DFT results

DFT-HSE06 run on tetragonal strontium molybdate finished: lattice thermal conductivity along a at 300 K by the Boltzmann equation in HSE06 = 3.18 W/(m K), lattice thermal conductivity along b at 300 K by the Boltzmann equation in HSE06 = 3.18 W/(m K), lattice thermal conductivity along c at 300 K by the Boltzmann equation in HSE06 = 2.75 W/(m K), free path beyond which half of the heat is carried at 300 K by the Boltzmann equation in HSE06 = 11.6 nm, mean lattice thermal conductivity with one isotope of each element at 300 K by the Boltzmann equation in HSE06 = 3.09 W/(m K), share of the heat-carrying phonons' scattering that is by four-phonon collisions at 300 K by the Boltzmann equation in HSE06 = 9.6 %; vs experiment: thermal conductivity = 4.2 W/(m K) (in the basal plane, 300 K), thermal conductivity = 4.2 W/(m K) (tetragonal, single crystal, along c, 300 K)
DFT-HSE06 run on Li4SrCa2Si2N6 [C2/m] finished: lattice thermal conductivity along a at 300 K by the Boltzmann equation in HSE06 = 3.96 W/(m K), lattice thermal conductivity along b at 300 K by the Boltzmann equation in HSE06 = 3.58 W/(m K), lattice thermal conductivity along c at 300 K by the Boltzmann equation in HSE06 = 3.93 W/(m K), free path beyond which half of the heat is carried at 300 K by the Boltzmann equation in HSE06 = 13.2 nm, mean lattice thermal conductivity with one isotope of each element at 300 K by the Boltzmann equation in HSE06 = 3.87 W/(m K), share of the heat-carrying phonons' scattering that is by four-phonon collisions at 300 K by the Boltzmann equation in HSE06 = 7.8 %
DFT-HSE06 run on Mn2Ca3O7 [Cmc2_1] (remark: without scattering by spins) finished: lattice thermal conductivity along a at 300 K by the Boltzmann equation in HSE06 = 4.21 W/(m K), lattice thermal conductivity along b at 300 K by the Boltzmann equation in HSE06 = 4.65 W/(m K), lattice thermal conductivity along c at 300 K by the Boltzmann equation in HSE06 = 5.09 W/(m K), mean lattice thermal conductivity with one isotope of each element at 300 K by the Boltzmann equation in HSE06 = 4.66 W/(m K), lattice thermal conductivity in its best direction at 300 K by the Boltzmann equation in HSE06 = 5.09 W/(m K)
DFT-HSE06 run on CuYSeS [P3m1] finished: lattice thermal conductivity along a at 300 K by the Boltzmann equation in HSE06 = 3.14 W/(m K), lattice thermal conductivity along b at 300 K by the Boltzmann equation in HSE06 = 3.14 W/(m K), lattice thermal conductivity along c at 300 K by the Boltzmann equation in HSE06 = 2.23 W/(m K), free path beyond which half of the heat is carried at 300 K by the Boltzmann equation in HSE06 = 59.7 nm, mean lattice thermal conductivity with one isotope of each element at 300 K by the Boltzmann equation in HSE06 = 2.85 W/(m K), share of the heat-carrying phonons' scattering that is by four-phonon collisions at 300 K by the Boltzmann equation in HSE06 = 13.0 %